| crystal | symmetry | system | experiment | theory | remark | result |
|---|---|---|---|---|---|---|
| MnGaS2I | P2/m, monoclinic | - | - | PBE | doubtful: it includes the strain energy of another functional's geometry | enthalpy of formation -0.4 eV/atom |
| AgPb4O4Cl | - | sheet, biaxial in-plane strain ε = +1% | - | PBE | - | energy relative to the unstrained structure 0.676 meV per atom; mean in-plane 2D stress (positive = tensile) 0.372 N/m |
| Lu2CoZrO6 | Fm-3m, cubic | - | - | MACE-MPA-0 (machine-learned potential) | - | mean atomic volume 12 A^3/atom |
| MgSnO2 | P4mm, tetragonal | - | - | LDA | - | conduction-band effective mass 0.48 mₑ |
| theta-Ni2Si | - | at 6 GPa | Ni2Si (P63/mmc) at ambient pressure: volume 10.22 Å³/atom (diffraction) | GFN1-xTB (tight binding) | - | mean atomic volume 12 A^3/atom |
| ordered In0.5Ga0.5Se | - | sheet | - | PBE+D3(BJ) | doubtful | electron affinity χ 4.4 eV |
| Ga3AsSb2 | P3m1, trigonal | - | - | LDA | - | enthalpy of formation -0.2 eV/atom |
| ordered Ge0.5Si0.5O2 | I-4, tetragonal | biaxially strained by +2.25% in the (001) plane, cell otherwise fixed | - | PBE | - | energy relative to the unstrained structure 2.015 meV per atom; ⟨σ∥⟩ (tension positive) 1.230 GPa |
| In7P2As5 | R3m | - | - | HSE06 | - | calculated smallest valence-to-conduction band gap at the same k-point 0.590 eV |
| RuCoCu4Al6 | P2/m | - | - | LDA | - | DOS within ~0.4 eV of EF 0.417 states/eV per atom |
| Sc2InHf2N5 | R-3m | - | - | SevenNet-l3i5 (machine-learned potential) | - | enthalpy of formation -1.5 eV/atom |
| rock-salt LaTe | Fm-3m, cubic | - | - | r2SCAN | - | DOS within ~0.2 eV of EF 0.676 states/eV per atom; mean Fermi velocity ⟨vF⟩ 6.690 10⁵ m/s |
| AlBN2 | Pm, monoclinic | - | - | HSE06@PBE | - | calculated VBM–CBM gap 2.7 eV |
| Fe2Co3Ni3 | P4mm, tetragonal | - | - | PET-OMat-S (machine-learned potential) | - | mean atomic volume 11 A^3/atom |
| CoNiSi4 | R-3m | +2% biaxial strain in the (0001) plane, other dimensions held | - | LDA | - | DOS within ~0.2 eV of EF 0.204 states/eV per atom; energy relative to the unstrained structure 13.49 meV per atom; ⟨σ∥⟩ (tension positive) 8.216 GPa |
| InPb4Te5 | I4/mmm, tetragonal | -3% strain along the [100] axis, no transverse cell relaxation | - | PBEsol | - | energy relative to the unstrained structure 7.466 meV per atom; applied uniaxial stress (σ > 0 for tension) -2.539 GPa |
| Sr2TiSnO6 | I4/m | -0.75% uniaxial strain along [001] | - | PBEsol | - | mean atomic volume 12 A^3/atom |
| NaLi2CuTiSe4 | P-42m | at 2 GPa | - | CHGNet 0.3.0 (machine-learned potential) | - | mean atomic volume 23 A^3/atom |
| Cu3Sn | P6_3/mmc, hexagonal | uniaxially strained by +3% along [1-100] | - | MACE-MPA-0 (machine-learned potential) | - | energy relative to the unstrained structure 2.888 meV per atom; applied uniaxial stress (σ > 0 for tension) 2.026 GPa |
| IrCo3 | P-6m2, hexagonal | biaxially strained by +2% in the (0001) plane, cell otherwise fixed | - | PBE | - | net magnetization 1.3 μ_B/atom |
| Si5GeSb8 | Pm | - | - | LDA | doubtful: it includes the strain energy of another functional's geometry | enthalpy of formation 0.4 eV/atom |
| LaScAl2O6 | I-42m, tetragonal | at 1.5 GPa | - | HSEsol | - | calculated smallest valence-to-conduction band gap at the same k-point 4.612 eV |
| NiPt | P3m1, trigonal | (11-20)-plane biaxial strain: -0.8% | - | PBE | - | length of lattice vector a 2.696 Å; unit-cell parameter c 12.75 Å; density 15.64 g/cm³; mean distance to the closest neighbouring atom 2.554 Å; shortest Ni–neighbor distance in the first coordination shell 2.439 Å; maximum first-shell bond length around nickel 2.726 Å |
| Ba2SbTaO6 | R-3, rhombohedral | - | - | PBEsol | - | frequency of the lowest Γ-point optical mode (negative values denote imaginary frequencies) -29.97 cm-1; orientationally averaged electronic relative permittivity εr,∞ 6.230; isotropically averaged refractive index n(λ → ∞) 2.496 |